Computed values

| Formula | Symmetry | Case | lab value | Method | Remark | Result |
|---|---|---|---|---|---|---|
| NbWSe₂Te₂ | P3m1, #156 | - | - | r2SCAN+rVV10 | - | density of states within about 0.2 eV of the Fermi energy 0.525 states/eV per atom |
| ordered In₀.₂₅Al₀.₇₅N | P3m1, #156 | +1.6% biaxial strain in the (0001) plane | - | LDA | - | cell volume per atom 11.6 Å³ per atom |
| BaSnSSe | Pmm2, #25 | - | - | HSE06 | - | formation energy -1.33 eV atom⁻¹ |
| LiRhAl2 | Fm-3m | - | - | PBEsol | - | density of states within about 0.2 eV of the Fermi energy 0.367 states/eV per atom; Fermi-surface average of v_F 8.206 10⁵ m/s; directionally averaged bare plasma frequency 7.181 eV; direction-averaged resistivity scaling figure of merit (ρ_0λ) 8.322 10⁻¹⁶ Ω m² |
| RbTlIn₂Cl₄ | P2/m, #10 | - | - | LDA | doubtful | electron effective mass m* 0.40 m_0 |
| MnP-type WP | Pnma | +3% biaxial strain in the (001) plane | unstrained WP (B31, Pnma): band gap = 0 eV (a metal, no gap) | LDA | - | theoretical energy band gap 0.00 eV |
| ZrNbGe2Sb2 | P4mm | - | - | rSCAN | - | formation energy -0.52 eV atom⁻¹ |
| HfPdAgIn | F-43m, #216 | - | - | PBEsol | - | formation energy -0.42 eV atom⁻¹ |
| CsHS | P2₁/m, #11 | -1% biaxial strain in the (010) plane | - | PBEsol | - | theoretical minimum direct energy gap 3.138 eV |
| Sr6AsP3 | Cm | - | - | r2SCAN | doubtful: it relaxed to a cell whose proportions differ from the given one's by over 8% | cell volume per atom 32.1 Å³ per atom |
| BaCu2Si2N | I4/mmm | - | - | vdW-DF3-opt2 | without LO-TO splitting | highest-frequency Γ mode without LO–TO splitting 924 cm-1 |
| In2CrN3 | C2/m | - | - | PET-OMat-S (machine-learned potential) | - | Debye temperature from elastic wave velocities 513.7 K |
| RbAgH₂I₄ | I222, #23 | - | - | PBEsol | - | cell volume per atom 33.0 Å³ per atom |
| CoGaSn | F-43m | - | - | PET-OMAD-S (machine-learned potential) | - | isotropic shear modulus μ (Hill approximation) 45.08 GPa; VRH Young's modulus 119.0 GPa; C11 172.7 GPa; C12 79.24 GPa; C44 44.02 GPa; Hill-averaged Poisson ratio 0.320 |
| HgSb₂S₄ | C2/m, #12 | - | - | TPSS | - | theoretical minimum direct energy gap 1.511 eV |
| BaPd₂Sn₂ | C2/m, #12 | - | - | HSEsol | - | theoretical energy band gap 0.00 eV |
| Na2Ba | P63/mmc | - | - | PET-OMAD-S (machine-learned potential) | without LO-TO splitting | highest-frequency Γ mode without LO–TO splitting 144 cm-1 |
| ordered Mg₀.₅Hg₀.₅SnP₂ | I-4, #82 | - | - | MACE-MPA-0 (machine-learned potential) | - | isotropic shear modulus μ (Hill approximation) 19.82 GPa; VRH Young's modulus 54.08 GPa; C11 84.54 GPa; C12 57.26 GPa; C13 57.18 GPa; C33 83.98 GPa |
| face-centered cubic Au | - | +0.75% uniaxial strain along [111] | unstrained Au (Fm-3m): volume = 16.88 Å³/atom (293 K, diffraction) | WC | doubtful: the k-mesh, or the interpolation on it, may be too coarse | cell volume per atom 17.3 Å³ per atom |
| ordered InSb₀.₂₅P₀.₇₅ | Pm-3m, #221 | on the lattice of In4SbAs3 | - | PBEsol | - | density of states within about 0.2 eV of the Fermi energy 0.613 states/eV per atom |
| Li2MgZnSb2 | P-4m2 | - | - | PET-OMat-S (machine-learned potential) | without LO-TO splitting | highest-frequency Γ mode without LO–TO splitting 330 cm-1 |
| AgSn₂ | Fm-3m, #225 | +0.8% biaxial strain in the (111) plane | - | PBEsol | - | strain energy E_s 0.470 meV/atom; mean in-plane stress (negative in compression) 0.114 GPa |
| Ba8PdPtP2 | C2/m | - | - | r2SCAN+SOC | - | density of states within about 0.4 eV of the Fermi energy 0.667 states/eV per atom; E_mix (ref. Ba₄PtP and Ba₄PdP, both P2/m) -0.665 meV/atom |
| Sb₂GaN₂As | P3m1, #156 | - | - | HSE06 | - | incompressibility 83 GPa |
| ordered Cs₀.₂₅K₀.₂₅Rb₀.₅MgBi | I4mm, #107 | on the lattice of CsKRb2Mg4Sb4 | - | PBEsol | doubtful | total (electronic + ionic) dielectric constant 13.7 |
| Y₃Ir₂Zn | P4/mmm, #123 | - | - | PBEsol | doubtful | density of states within about 0.2 eV of the Fermi energy 0.564 states/eV per atom |
| Mg3ZnS4 | R-3m | - | - | DD-r2SCANH | - | theoretical energy band gap 3.43 eV |
| ordered In₀.₇₅Al₀.₂₅P₀.₆₂₅As₀.₃₇₅ | Cm, #8 | - | - | LDA | doubtful: it includes the strain energy of another functional's geometry | formation energy -0.28 eV atom⁻¹ |
| BaCaOS | P6₃mc, #186 | - | - | PBEsol+U | - | cell volume per atom 25.1 Å³ per atom |
| Ca4SiGe | R-3m | - | - | PBEsol | - | incompressibility 38 GPa |
| BaSrMgSb₂ | Cmc2₁, #36 | - | - | HSE06 | - | theoretical minimum direct energy gap 1.324 eV; hole eff. mass (directional harmonic avg.) 0.365 m_0 |
| Sr₂CaS₃ | P-3m1, #164 | - | - | r2SCAN | - | total (electronic + ionic) dielectric constant 10.7 |